V₂RuIrRh₈ (space group C2/m)
functional: PBEsol
theoretical bandgap energy: 0.00 eV

Zr₄AlCN₄ (space group Imm2)
functional: MACE-MPA-0 (machine-learned potential)
formation energy: -1.35 eV/atom

Nb₃Si₂ (space group P4/mbm), biaxial ε_∥ = -3%, (110) plane
functional: SCAN
density of states within about 0.2 eV of the Fermi energy: 0.641 states/eV per atom
elastic strain energy: 36.34 meV/atom
direction-averaged in-plane stress σ_ip (positive for tension): -12.34 GPa

C₂H₈N₄O₃ (space group P2₁/c), P = 1 GPa
functional: r2SCAN+D3(BJ)
remark: without LO-TO splitting
highest-frequency Γ mode without LO–TO splitting: 3527 1/cm

manganese dihydride (MnH₂) (space group I4/mmm), P = 10 GPa
functional: PBEsol+SOC
remark: not the ground state
net magnetic moment μ: 0.00 Bohr magnetons per atom

Mg₇MnO₈ (space group P4/mmm), uniaxial [110] strain of -1%
functional: PBEsol+DMFT
maximum long-time d-shell magnetic moment in the paramagnetic phase: 4.814 μ_B
highest instantaneous on-site magnetic moment of the d electrons: 4.832 μ_B

LaScO3 (space group Imma)
functional: r2SCAN-L
remark: doubtful: the cell isn't fully relaxed
formation energy: -3.74 eV/atom

MgCuZn₂Se₄ (space group I4̄2m), uniaxial [100] strain of +1%
functional: PBEsol+DMFT
maximum long-time d-shell magnetic moment in the paramagnetic phase: 0.047 μ_B
highest instantaneous on-site magnetic moment of the d electrons: 0.412 μ_B
QP mass enhancement: 1.016

IrSn₄ (space group Ccce), uniaxial [001] strain of +1%
functional: PET-OMat-S (machine-learned potential)
volume per atom: 23.8 A^3/atom
observed: unstrained IrSn4 (I41/acd): volume 22.66 Å³/atom (diffraction)

W₂FeB₂ (space group P4/mbm), uniaxial [001] strain of +0.5%
functional: LDA
volume per atom: 10.1 A^3/atom

Heusler GdAg₂In, +4.5% shear deformation between [110] and [001]
functional: HSE06
net magnetic moment μ: 1.79 Bohr magnetons per atom

carbon dioxide (CO₂) (space group Pnma)
functional: r2SCAN+D3(BJ)
average electron effective mass: 0.75 m_e

Ca₂YS₃ (space group P3̄m1)
functional: HSE06
theoretical bandgap energy: 0.00 eV

ordered Ga₀.₅Al₀.₅P (space group P3m1), biaxial ε_∥ = -2%, (0001) plane
functional: PBEsol
static dielectric constant ε_0: 11.4

VGaF₃ (space group Pm3̄m), biaxial ε_∥ = -1%, (001) plane
functional: HSE06
density: 4.205 g cm⁻³
average nearest-neighbor distance ⟨d_NN⟩: 2.228 Å
shortest F nearest-neighbour distance: 2.052 Å
maximum first-shell bond length around fluorine: 2.083 Å
out-of-plane strain normal to (001): 0.470 %

Ti₃Pb (space group Pm3̄m)
functional: r2SCAN
density of states within about 0.2 eV of the Fermi energy: 1.313 states/eV per atom
average Fermi velocity: 1.883 10⁵ m/s

Mg₃Cd₂BeSe₆ (space group P3m1)
functional: PBEsol
average electron effective mass: 0.15 m_e

MoCr₄Al (space group F4̄3m)
functional: revTPSS
density of states within about 0.2 eV of the Fermi energy: 0.587 states/eV per atom

scandium disilicide (ScSi₂) (space group Cmcm), +4.5% shear deformation between [010] and [100]
functional: r2SCAN
density of states within about 0.2 eV of the Fermi energy: 0.359 states/eV per atom
elastic strain energy: 8.861 meV/atom
τ: 3.709 GPa

PbZnSSe (space group R3m), P = 0.5 GPa
functional: r2SCAN+rVV10
direction-averaged hole mass m_h (harmonic mean): 0.419 m_e

CsDyO₂ (space group R3̄m)
functional: SevenNet-0 (machine-learned potential)
lowest q = 0 optical phonon frequency ν_opt (minus sign if imaginary): 48.28 1/cm

MgGeAl₂In₂O₈ (space group Cm)
functional: BLYP
remark: doubtful: it includes the strain energy of another functional's geometry
formation energy: -2.07 eV/atom

ordered AgGe₀.₅Si₀.₅Te₂ (space group Aem2)
functional: r2SCAN
volume per atom: 32.3 A^3/atom

Mn2Pd3Ni (space group C2/m)
functional: optPBE-vdW
density of states within about 0.2 eV of the Fermi energy: 0.666 states/eV per atom
spin polarization near the Fermi level: -35.17 %
largest atomic spin magnetic moment: 3.827 μ_B